First-principles data

At the DFT-PBEsol level, the point defect $\mathrm{O_{H}}$ (2-fold site) in potassium magnesium hydride (K$_{2}$MgH$_{4}$) [I4/mmm] (5% O-doped, under +3.6% (001) epitaxial strain) shows a computed largest gap near E$_{F}$ of 3.447 eV and a computed HOMO-LUMO gap of 0.000 eV.

According to MS2, the point defect $\mathrm{Ge_{Si}}$ in sinoite (disilicon dinitride oxide) (1/12 substitution) (remark: doubtful: it includes the strain energy of another functional's geometry) has an energy of substitution of 2.62 eV.

According to DFT (r2SCAN), gallium aluminum arsenide (GaAl$_{5}$As$_{6}$) [C2/m] has a mean density of states in a window of roughly ±0.4 eV centred on E$_{F}$ of 0.220 states/eV per atom.

At the DFT-PBE level, the point defect $\mathrm{F_{O}}$ (next to 1 Hf and 1 Zr) in barium hafnium zirconium oxide (Ba$_{2}$HfZrO$_{6}$) [P4/mmm] (F doping level: 16.7%) (remark: doubtful) shows a net spin magnetization integrated over the cell of 0.390 μB and a maximum spin magnetic moment on a single atom of 0.199 μB.

At the PET-MAD-S 1.6 (machine-learned potential) level, magnesium cadmium lead fluoride (Mg$_{2}$CdPbF$_{8}$) [I4/mmm] shows a ΔE$_{f}$ of -3.03 eV/atom.

According to DFT-PBEsol, Li$_{2}$MnO$_{2}$F (010) [Cc] (8.7 Å thick) has a specific surface energy of 1.18 J m⁻².

At the DFT-PBE level, the (10-10) surface of wurtzite CdTe [P63mc] (7.9 Å film) shows a CBM depth below vacuum of 3.75 eV. Experimentally, CdTe (cubic, F-43m) has an electron affinity of 4.28 eV.

According to DFT-PBEsol, a (11-20) film of NiAl (about 8 Å thick ({110} on the underlying cubic axes), with Ga for the outermost Al) has a mean density of states in a window of roughly ±0.2 eV centred on E$_{F}$ of 0.585 states/eV per atom.

According to DFT-PBEsol, the (001) surface of Co [Fm-3m] (13.8 Å film) has a vacuum work function of 4.80 eV. In experiments on Co (fcc, Fm-3m), the work function is 5 eV.

At the hybrid DFT (HSE06) level, Cd$_{2}$HgS$_{2}$Te [P3m1] shows a computed largest gap near E$_{F}$ of 0.254 eV and a computed HOMO-LUMO gap of 0.254 eV.

At the DFT-PBEsol level, Lu substituting for Y in Mg2YB6 [P2/m] (1 in 4) shows a mean density of states in a window of roughly ±0.4 eV centred on E$_{F}$ of 0.202 states/eV per atom.

According to r2SCAN+rVV10, Pt$_{2}$Ni$_{2}$GeSi$_{3}$ [Pm] has a mean density of states in a window of roughly ±0.4 eV centred on E$_{F}$ of 0.235 states/eV per atom.

At the DFT-PBEsol level, the (001) surface of IrCoSi2 [P21] (13.9 Å film) shows a computed VBM–CBM gap of 0.00 eV.

At the vdW-DF-cx level, wurtzite aluminum nitride (11-20) (7.8 Å thick) shows a CBM depth below vacuum of 2.97 eV. Experimentally, AlN (P63mc) has an electron affinity of 1.9 eV.

At the PBE+U level, CaFeSi2O6 [C2/c] shows a maximum spin magnetic moment on a single atom of 3.624 μB.

According to DFT-PBEsol, intermetallic SnBi (100) [I-4m2] (9.3 Å thick) has a specific surface energy of 0.40 J m⁻².

At the DFT-PBE level, BaSrZrTiO$_{6}$ [F-43m] shows a ΔE$_{f}$ of -3.18 eV/atom.

According to PET-OMat-S (machine-learned potential), titanium chromium nitride (Ti$_{3}$Cr$_{2}$N$_{5}$) [C2/m] has a G$_{VRH}$ of 127.8 GPa, a modulus of elasticity (Hill average) of 323.0 GPa, a Poisson's ratio (Hill) of 0.263, a longitudinal sound speed in the polycrystalline material of 8.370 km s⁻¹, a transverse sound velocity v$_{t}$ of the polycrystalline aggregate of 4.744 km s⁻¹ and a Debye temperature derived from elastic moduli of 747.2 K.

According to DFT-PBE, the point defect $\mathrm{V_{In}}$ (q = 0) in calcite-type indium borate [R-3c] (40-atom cell, μ$_{i}$ = μ$_{i}$(pure element)) has a formation enthalpy of 8.96 eV.

At the PBE+D3(BJ) level, a sheet of MoReS4 [Cm] (2 layers) shows an energy of cleavage of 0.59 J m⁻².

According to PBE0@PBE, a 2D slab of AlGa$_{3}$Te$_{2}$SeS (remark: doubtful) has a VBM depth below vacuum of 6.23 eV.

According to DFT-PBEsol, beta-beryllium oxide has an atomic volume of 7.2 A^3/atom. In the lab, it shows a volume of 6.97 Å³/atom (diffraction).

According to DFT-PBE, the point defect $\mathrm{Ga_{Ge}}$ (next to 2 Ge and 6 Pt) in Pt$_{8}$Ge$_{3}$Si$_{5}$ [Pm] (1/6 substitution) has a mean density of states in a window of roughly ±0.4 eV centred on E$_{F}$ of 0.264 states/eV per atom.

At the DFT (LDA) level, the point defect $\mathrm{Hf_{Y}}$ (site 3 of 3) in yttrium scandium oxide (Y$_{3}$ScO$_{6}$) [R3] (1/9 substitution) (remark: doubtful) shows a net spin magnetization integrated over the cell of 0.012 μB and a maximum spin magnetic moment on a single atom of 0.001 μB.